First-principles data

Sc3C2 (R-3m); PET-OMat-S (machine-learned potential); V/N 16.7 Å³ per atom
CuAl5 (P-3m1); GGA-PBEsol; V/N 15.3 Å³ per atom
ordered Zr0.5Hf0.5Ga3 (P4/mmm); GGA-PBEsol; V/N 16.7 Å³ per atom
CdSnO3 (P21/m); GGA-PBEsol; V/N 15.0 Å³ per atom
CsKH2S2 (Pm); r2SCAN+SOC; V/N 27.7 Å³ per atom
LaPtGa2Al (Imm2); GGA-PBEsol; V/N 19.6 Å³ per atom
MgZrAuZn (F-43m); MS-PBEl; V/N 18.1 Å³ per atom
ordered W0.75Mo0.25 (P4/mmm); r²SCAN; V/N 15.9 Å³ per atom
Ti6C (P-31m); r²SCAN; V/N 15.8 Å³ per atom
La3Te2O (C2/m); GGA-PBEsol; V/N 26.3 Å³ per atom
BeO (P42/mnm), +1% biaxial strain in the (110) plane; GGA-PBEsol; V/N 7.3 Å³ per atom; vs observed: unstrained BeO (P42/mnm): volume = 6.97 Å³/atom (diffraction)
CaPdCuGa2 (I-4m2); GGA-PBEsol; V/N 18.0 Å³ per atom
CsBeBrCl2 (Cc), +1.2% uniaxial deformation along [100]; PET-OMat-S (machine-learned potential); V/N 34.7 Å³ per atom
In6NP2As3 (P3m1), (0001) in-plane biaxial strain of -2%; GFN1-xTB (tight binding); V/N 24.9 Å³ per atom
SrAgCuGe2 (I-4m2); HSE; V/N 20.3 Å³ per atom
ScAlCl6 (C2); r2SCAN+D3(BJ); V/N 24.1 Å³ per atom